First-principles data

AgCuZn₂ [I4/mmm, No. 139]
functional: r2SCAN+D3(BJ)-ATM
density of states within about 0.2 eV of the Fermi level: 0.241 states/eV per atom
mean Fermi velocity: 14.09 10⁵ m/s
Drude plasma energy (mean over directions): 9.694 eV
Drude plasma energy (in the basal plane): 9.574 eV
Drude plasma energy (along c): 9.928 eV
resistivity times mean free path, ρλ (mean over directions): 7.582 10⁻¹⁶ Ω m²

ZrCuSn [P6₃mc, No. 186]
functional: r2SCAN
lattice constant a: 4.454 Å
lattice constant c: 6.557 Å
density: 8.062 g/cm³
mean distance to the nearest neighbour: 2.691 Å
shortest distance from Cu to its first shell of neighbours: 2.614 Å
longest distance from Cu to its first shell of neighbours: 2.844 Å

MgInAlO₄ [R3m, No. 160]
functional: PBEsol
elastic constant C13: 114.5 GPa
elastic constant C33: 265.7 GPa
elastic constant C44: 69.63 GPa
Poisson's ratio (Hill average): 0.323
longitudinal speed of sound in a polycrystal: 7.239 km/s
transverse speed of sound in a polycrystal: 3.702 km/s

antiperovskite Sr₃PbO [Pm-3m, No. 221]
functional: r2SCAN0
remark: doubtful: the cell isn't fully relaxed
theoretical band gap: 1.02 eV

SnAs2O6F2 [P-3m1]
functional: rVV10
energy of formation: -1.48 eV/atom

Al₅PSb₄ [R3m, No. 160]
functional: PBEsol
elastic constant C33: 113.0 GPa
elastic constant C44: 26.85 GPa
Poisson's ratio (Hill average): 0.276
Vickers hardness (empirical estimate): 4.603 GPa
longitudinal speed of sound in a polycrystal: 4.990 km/s
transverse speed of sound in a polycrystal: 2.778 km/s

In₃NPAs [Cm, No. 8]
functional: r2SCAN
volume: 22.6 Å³/atom

Ba₂AgCu [R3m, No. 160], -3% biaxial strain in the (11-20) plane, other dimensions held
functional: LDA
density of states within about 0.2 eV of the Fermi level: 0.531 states/eV per atom
mean Fermi velocity: 4.466 10⁵ m/s
energy relative to the unstrained cell: 10.63 meV/atom
mean in-plane stress, positive in tension: -1.726 GPa

MnTe [F-43m, No. 216]
functional: r2SCAN
remark: not the ground state
volume: 32.5 Å³/atom
experiment: MnTe (P63/mmc): volume 25.08 Å³/atom (diffraction)

TiVBr6 [P-31m], on the lattice of HfVBr6
functional: r2SCAN+D3(BJ)
highest zone-centre vibration of the computed cell: 306.6 cm⁻¹
largest spin moment on one atom: 2.389 μB

Si5Ge3Sn2 [R3m], at 1 GPa
functional: r2SCAN
density of states within about 0.2 eV of the Fermi level: 0.047 states/eV per atom

CuSn₂ [I4/mcm, No. 140], on the lattice of AgSn2
functional: WC
density of states within about 0.2 eV of the Fermi level: 0.437 states/eV per atom

CaZrN₂ [R-3m, No. 166]
functional: r2SCAN
highest zone-centre vibration of the computed cell: 615.2 cm⁻¹

Mg₂CaBN₃ [P6₃/mmc, No. 194], -0.5% biaxial strain in the (0001) plane
functional: optB88-vdW
density of states within about 0.4 eV of the Fermi level: 0.206 states/eV per atom
energy relative to the unstrained cell: 0.394 meV/atom
mean in-plane stress, positive in tension: -0.899 GPa

MnNi4 [I4/m]
functional: HSE06
remark: doubtful: it relaxed to a cell whose proportions differ from the given one's by over 8%
volume: 11.9 Å³/atom

Ti₄ZnInN₂ [P-6m2, No. 187], -1% uniaxial strain along [1-100]
functional: rMS-RPBEl
density of states within about 0.2 eV of the Fermi level: 0.459 states/eV per atom

ScRuNiAl [F-43m, No. 216]
functional: r2SCAN
bulk modulus: 164 GPa

Cu₂ZnI₄ [I-42m, No. 121], +2% uniaxial strain along [100], other dimensions held
functional: GW (G₀W₀@r2SCAN)
theoretical smallest direct gap: 2.849 eV
experiment: Cu2ZnI4 (I-42m): band gap 3.1 eV (film, optical absorption)

Mg₃Y₃Zn₂Al [P-62m, No. 189]
functional: PBEsol
phonon-limited resistivity at 300 K: 50.0 μΩ cm

SrZn2P [I-4m2]
functional: PET-OMat-S (machine-learned potential)
bulk modulus: 50 GPa

Sc₂GeSe [R-3m, No. 166]
functional: MACE-MPA-0 (machine-learned potential)
volume: 20.9 Å³/atom

Sr2NbSnO6 [I4/m]
functional: r2SCAN+rVV10
energy of formation: -2.78 eV/atom

CuSiSbS [R3m, No. 160]
functional: r2SCAN
volume: 21.9 Å³/atom

hexagonal MoP, +1% biaxial strain in the (11-20) plane
functional: PBEsol
lowest optical phonon at the zone centre (negative if imaginary): 400.3 cm⁻¹
electron-phonon coupling constant λ: 0.276
electrons' mean free path at 300 K: 10.72 nm

Ba4AsSe2I [P2/m]
functional: PBEsol
shear modulus (Hill average): 19.20 GPa
Young's modulus (Hill average): 48.62 GPa
Poisson's ratio (Hill average): 0.266
longitudinal speed of sound in a polycrystal: 3.444 km/s
transverse speed of sound in a polycrystal: 1.944 km/s

Ga₂Al₄PNAs₄ [Cm, No. 8]
functional: PET-MAD-S 1.6 (machine-learned potential)
volume: 20.0 Å³/atom

Bi3SbSi2O10 [P1]
functional: r2SCAN
remark: doubtful: the cell and its end members may not have kept one structure
energy of mixing from Bi2SiO5 and Sb2SiO5 in the Cmc21 structure: 1.536 meV/atom

CdHgZn₂S₄ [P-42m, No. 111]
functional: LDA
energy of formation: -0.69 eV/atom

TiMoSiGe [Pmm2, No. 25]
functional: PBEsol
remark: without LO-TO splitting
top optical phonon: 391 cm-1

In₂GaAlO₆ [P-6m2, No. 187], at 20 GPa
functional: PBEsol+D3(BJ)
volume: 10.3 Å³/atom

VMoSi₂ [Pmm2, No. 25], on the lattice of TiMoSi2
functional: PBEsol
mean distance to the nearest neighbour: 2.584 Å
mean distance from the V site to its 12 nearest neighbours: 2.738 Å

YAg2In [Fm-3m]
functional: PBEsol
density of states within about 0.2 eV of the Fermi level: 0.344 states/eV per atom
mean Fermi velocity: 7.281 10⁵ m/s
Drude plasma energy (mean over directions): 4.886 eV
resistivity times mean free path, ρλ (mean over directions): 15.30 10⁻¹⁶ Ω m²